First-principles data

When Ga1 Mo1 O3 [P2_1/m] is calculated with HSE (remark: not the ground state), the magnetization M is 0.6 μB per atom.

When Ba1 Cu3 O4 [Cmmm] (+1.5% uniaxial deformation along [001]) is calculated with GGA-PBEsol, the magnetization M is 0.1 μB per atom.

We ran GGA-PBEsol on Nb3VAu4 [I4/mmm] and found that its magnetization M is 0.1 μB per atom.

We ran vdW-DF2 on F6 Mn1 Pb1 [P-1] (in the unit cell of MnSnF6) and found that its magnetization M is 0.0 μB per atom.

We ran v2-sregTM on Ga1 Ir1 Ru1 V1 [F-43m] (at 1.5 gigapascals) and found that its magnetization M is 0.3 μB per atom.

When Fe1 Nb2 O9 Pb3 [P-3m1] (in the unit cell of Ba3FeNb2O9) is calculated with vdW-DF, the magnetization M is 0.3 μB per atom.

We ran HISS on MnAu4 [I4/m] (on the lattice of TiAu4) and found that its magnetization M is 0.9 μB per atom. In experiments on unstrained MnAu4 (tetragonal Ni4Mo-type, I4/m), the saturation moment per atom is 0.82 μB (4 K, SQUID magnetometry).

We ran HSE on Pd10 Ta1 V1 [C2/m] (in the unit cell of HfTaPd10) and found that its magnetization M is 0.2 μB per atom.

We ran GGA-PBEsol on Co2 Dy1 Ti2 [I4/mmm] (-0.75% uniaxial deformation along [100]) and found that its magnetization M is 1.0 μB per atom.

When Al3 Cu1 Ti2 [R-3m] ((11-20)-plane biaxial strain: +2.25%) is calculated with HSE, the magnetization M is 0.3 μB per atom.

When Ge1 Mn2 Rh1 [P4/mmm] is calculated with MS-B86bl, the magnetization M is 1.8 μB per atom.

When Co2RuSi2 [I4/mmm] (+2% biaxial strain in the (001) plane, other dimensions held) is calculated with mBEEF, the magnetization M is 0.3 μB per atom.

When Mn4Rh4Bi3Sb [P-43m] is calculated with AM05, the magnetization M is 1.2 μB per atom.

When Co1 Ir3 W2 [R-3m] (in the unit cell of Nb2CoIr3) is calculated with AM05, the magnetization M is 0.2 μB per atom.

When L12 CrPt3 ((001)-plane biaxial strain: -1.5%) is calculated with GGA-PBEsol, the magnetization M is 0.7 μB per atom. When unstrained Cr0.25Pt0.75 (Pm-3m) is measured, the saturation moment per atom is 0.63 μB (spontaneous magnetization).

We ran AM05 on As2 Ba1 Mn1 O1 Ti1 [Pmmm] and found that its magnetization M is 0.5 μB per atom.

When Na2NiBr5 [I4mm] is calculated with LDA, the magnetization M is 0.1 μB per atom.

We ran HISS on AlB2-type manganese diboride and found that its magnetization M is 0.0 μB per atom. Measurements on MnB2 (P6/mmm) find a saturation moment per atom of 0.19 μB (per Mn atom, corrected for Mn3B4 impurity).

When CuNiO2 [C2/m] is calculated with r²SCAN, the magnetization M is 0.2 μB per atom.

We ran GGA-PBEsol on NiCu3 [C2/m] and found that its magnetization M is 0.0 μB per atom.

We ran TM on Ag1 Cu2 Ru1 [F-43m] and found that its magnetization M is 0.4 μB per atom.

When Fe1 Ir2 Ni1 [I-4m2] is calculated with HSE, the magnetization M is 1.1 μB per atom.

When Fe1 Hg1 N1 Ni2 [P4/mmm] is calculated with r²SCAN, the magnetization M is 0.6 μB per atom.

We ran r²SCAN on Cu1 Ti3 [Fm-3m] (in the unit cell of Ti3Ir) (remark: doubtful: the cells may be in different spin or electronic states, so their differences needn't come from the stated change) and found that its magnetization M is 1.1 μB per atom.